Crystal & Symmetry & lab value & Method & Aggregate shear modulus [GPa] & Polycrystalline elastic modulus E [GPa] & Polycrystalline Poisson's ratio ν & Elastic constant C11 [GPa] & Elastic constant C12 [GPa] & Elastic constant C13 [GPa] \\
\hline
B1 sodium fluoride & - & shear modulus 31.4 GPa (298 K, ultrasonic pulse superposition), Young's modulus 77 GPa (polycrystal, 298 K), Poisson's ratio 0.24 (single crystal, 300 K, isotropic average of handbook single-crystal elastic constants), C11 97.1 GPa (villiaumite, single crystal, 298 K), C12 22.9 GPa (4.2 K) & BEEF-vdW & 31.7 & 76.7 & 0.209 & 89.9 & 21.0 & 21.0 \\
chalcopyrite zinc silicon phosphide & I-42d, #122 & - & DFT-LDA & 58.4 & 146 & 0.252 & 152 & 68.7 & 72.5 \\
antifluorite Mg2Ge & Fm-3m & shear modulus 46.8 GPa (Voigt average from measured stiffnesses), C11 118 GPa (single crystal, 298 K, adiabatic), C12 23 GPa & RPBE & 40.6 & 94.6 & 0.164 & 103 & 18.9 & 18.9 \\
body-centered tetragonal niobium dioxide & I4_1/a, #88 & shear modulus 97.7 GPa (tetragonal, 298 K, Hill average from single-crystal constants, ultrasonic pulse), Poisson's ratio 0.319 (tetragonal, 296 K, Hill average from single-crystal constants, ultrasonic pulse), C11 433 GPa (low-temperature phase (distorted rutile), at low temperature), C12 93 GPa (single crystal, 293 K), C13 171 GPa (single crystal, 293 K) & vdW-DF2 & 81.8 & 215 & 0.317 & 329 & 115 & 140 \\